Calculated properties

Y₃LuO (space group Pm3̄m) / SevenNet-l3i5 (machine-learned potential) / volume per atom 23.4 A^3/atom
orthorhombic divanadium pentoxide (space group Pmmn), +3% uniaxial strain along [010] / MACE-MPA-0 (machine-learned potential) (remark: doubtful: it relaxed to a cell whose proportions differ from the given one's by over 8%) / volume per atom 14.3 A^3/atom [lab value: unstrained V2O5 (Pmmn): volume = 12.91 Å³/atom (diffraction)]
TaNi₂Si₂ (space group I4/mmm) / OFR2 / volume per atom 12.6 A^3/atom
PdZr2 (space group I4/mcm) / BLYP / volume per atom 21.1 A^3/atom [lab value: PdZr2 (I4/mmm): volume = 19.87 Å³/atom (diffraction)]
Hf₃Fe₂Ni (space group P4/mmm), +2% uniaxial strain along [100] / HSE06 / volume per atom 15.7 A^3/atom
ZrRuFeSn (space group F4̄3m) / r2SCAN / volume per atom 15.9 A^3/atom
V₅Pt (space group Cmmm) / r2SCAN / volume per atom 13.5 A^3/atom
PtCu3 (space group Pm-3m) / PET-OMAD-S (machine-learned potential) / volume per atom 12.3 A^3/atom
SnGe₃Si₈ (space group P3m1) / GFN1-xTB (tight binding) / volume per atom 23.3 A^3/atom
Zr3Ir2NiZnAl2 (space group Amm2) / HSE06 / volume per atom 16.6 A^3/atom
CaNiSi (space group P4/nmm) / PET-OMat-S (machine-learned potential) / volume per atom 18.7 A^3/atom
CsLiMnTe₂ (space group I4̄m2) / PET-OMat-S (machine-learned potential) (remark: not the ground state) / volume per atom 33.5 A^3/atom
chromium diarsenide (space group P6₃/mmc) / HSE06 / volume per atom 16.6 A^3/atom
ordered SrZnInAl₁.₅Ga₀.₅ (space group C2) / PBEsol / volume per atom 22.0 A^3/atom
Ta₃Ru₄Cu (space group Pmmm), +4.5% uniaxial strain along [001] / HSE06 / volume per atom 15.3 A^3/atom
Co4AlGa2Ge (space group Pmmm) / PBEsol / volume per atom 11.5 A^3/atom
NaLuTe2 (space group P-3m1) / PET-OMat-S (machine-learned potential) / volume per atom 31.5 A^3/atom
ordered Ga₀.₅Al₀.₅N (space group P4/mmm), at 6 GPa / r2SCAN0 / volume per atom 8.5 A^3/atom
Pb3Hg2Se5 (space group R3m) / r2SCAN / volume per atom 35.2 A^3/atom
Mg2SiO4 (space group Cmc21), at 5 GPa / PBE0 / volume per atom 8.4 A^3/atom [lab value: Mg2SiO4 (Pnma) at ambient pressure: volume = 10.37 Å³/atom (diffraction)]
RbLaS2 (space group R3m) / vdW-DF-C09 / volume per atom 30.0 A^3/atom [lab value: RbLaS2 (R-3m): volume = 30.54 Å³/atom (293 K, diffraction)]
BeZnTe₂ (space group R3m) / r2SCAN+D3(BJ)-ATM+SOC / volume per atom 25.2 A^3/atom
layered LiRhO₂ / PBEsol / volume per atom 9.3 A^3/atom
L12 HfPt₃ (space group Pm3̄m), -2.25% biaxial strain in the (001) plane / SG4 / volume per atom 15.4 A^3/atom [lab value: unstrained HfPt3 (P63/mmc): volume = 15.83 Å³/atom (diffraction)]
MoNiAl₂ (space group P4/mmm) / r2SCAN / volume per atom 13.5 A^3/atom
RhPd (space group P3̄m1) / PBEsol / volume per atom 14.1 A^3/atom
Sc₄AsS₃ (space group I4/mmm) / PBEsol / volume per atom 17.8 A^3/atom
BiIn2SbTe6 (space group Pm) / r2SCAN+rVV10 / volume per atom 32.7 A^3/atom
ordered Zr₀.₅Ti₀.₅Sb (space group R3̄m) / PBEsol / volume per atom 22.5 A^3/atom
niobium(II) oxide (space group Pm3̄m), at 2.5 GPa / BEEF-vdW / volume per atom 12.6 A^3/atom [lab value: NbO (Pm-3m) at ambient pressure: volume = 12.44 Å³/atom (diffraction)]
TiPb (space group Cmcm) / PBEsol / volume per atom 21.4 A^3/atom
InAlSe3 (space group Cc) / r2SCAN / volume per atom 27.7 A^3/atom